Computed values

| Crystal | Symmetry | Functional | Mean atomic volume [Å³ per atom] | lab value |
|---|---|---|---|---|
| RuNiAl2 | P4/mmm | DFT (PBEsol) | 12.5 | - |
| Ta2O5 | Pmmn | r2SCAN meta-GGA | 13.8 | Ta2O5 (Pmmm): volume 12.73 Å³/atom (diffraction) |
| GaAlP2 | Pmc21 | PET-MAD-S 1.6 (machine-learned potential) | 20.4 | - |
| TiTaNbC3 | P3m1 | r2SCAN meta-GGA | 10.9 | - |